Simulation summary

PtZn2Ga (space group P4/mmm) by PBEsol (remark: doubtful) → ⟨v_F⟩ 9.744 10⁵ m/s
Cd4Se2STe (space group No. 65) by LDA → incompressibility 73 GPa
GeSb4Se7 (space group No. 164), sheared by +3% between the [1-100] and [0001] axes by r2SCAN+rVV10 (remark: without LO-TO splitting) → ω_max(Γ) 212 cm^-1
yttrium lutetium aluminum oxide Y3Lu3Al2O2 (space group No. 69) by r2SCAN → formation enthalpy -1.46 eV atom⁻¹
cadmium scandium oxide CdSc2O (space group No. 160) by MACE-MPA-0 (machine-learned potential) → single-crystal elastic constant C44 46.55 GPa, Poisson's ratio (Hill) 0.292, longitudinal wave velocity of the polycrystalline aggregate 5.846 km s⁻¹, v_t (polycrystal) 3.170 km s⁻¹, Debye temperature from elastic constants 409.7 K
intermetallic Sr2PdPtBi2 (space group No. 7) by MACE-MPA-0 (machine-learned potential) → average volume per atom 29.3 Å3/atom
rhodium gallium boride Rh2GaB2 (space group No. 139) by HSE06 → formation enthalpy -0.49 eV atom⁻¹
Bi2Te3 (space group C2/m) by BEEF-vdW → average volume per atom 37.5 Å3/atom [measured: Bi2Te3 (R-3m): volume = 33.87 Å³/atom (diffraction)]
Ti2W3N5 (space group P-6m2) by HSE06 (remark: doubtful: it includes the strain energy of another functional's geometry) → formation enthalpy -0.86 eV atom⁻¹
intermetallic Sr4ZnTl (space group No. 123) by r2SCAN+SOC → average volume per atom 38.9 Å3/atom
intermetallic NbPd2Zn (space group No. 139) by HSE06 → average volume per atom 15.1 Å3/atom
intermetallic Nb5Pt (space group No. 12) by r2SCAN+SOC → electronic density of states near the Fermi level (within about 0.2 eV) 0.749 states/eV per atom